Calculated properties

Fr₂MoAgCl₆ [Fm-3m, No. 225]
functional: optB88-vdW
mean atomic volume: 28.2 Å^3/atom

Ga2Al2P3N [R3m]
functional: r2SCAN
mean atomic volume: 17.8 Å^3/atom

POF [P1]
functional: SevenNet-0+D3(BJ) (machine-learned potential)
mean atomic volume: 18.0 Å^3/atom

YCoAl₅ [P4/mmm, No. 123], uniaxial strain ε = +2% along [100]
functional: MACE-MPA-0 (machine-learned potential)
mean atomic volume: 17.4 Å^3/atom

ferroelectric LiTaO₃
functional: PET-OMat-S+D3(BJ) (machine-learned potential)
mean atomic volume: 10.5 Å^3/atom
experiment: volume = 10.56 Å³/atom (diffraction)

Hf2SnSb3 [P-4m2]
functional: LDA
mean atomic volume: 22.8 Å^3/atom

Al₂Se₃ [Cc, No. 9]
functional: PBEsol
mean atomic volume: 24.5 Å^3/atom
experiment: volume = 24.63 Å³/atom (diffraction)

MnSn [P2₁3, No. 198]
functional: PET-OMat-S (machine-learned potential)
mean atomic volume: 18.1 Å^3/atom

Cu₂SnS₃ [Imm2, No. 44]
functional: HSEsol
mean atomic volume: 19.6 Å^3/atom
experiment: Cu2SnS3 (Cc): volume = 20.11 Å³/atom (diffraction)

CaSc₂Au₃ [P4/mmm, No. 123]
functional: PET-MAD-S 1.6 (machine-learned potential)
mean atomic volume: 20.8 Å^3/atom

Ba₂ZnSeO₆ [Fm-3m, No. 225]
functional: PBEsol
mean atomic volume: 12.5 Å^3/atom

Y₃LuB₄ [Cm, No. 8]
functional: HSE06
mean atomic volume: 18.0 Å^3/atom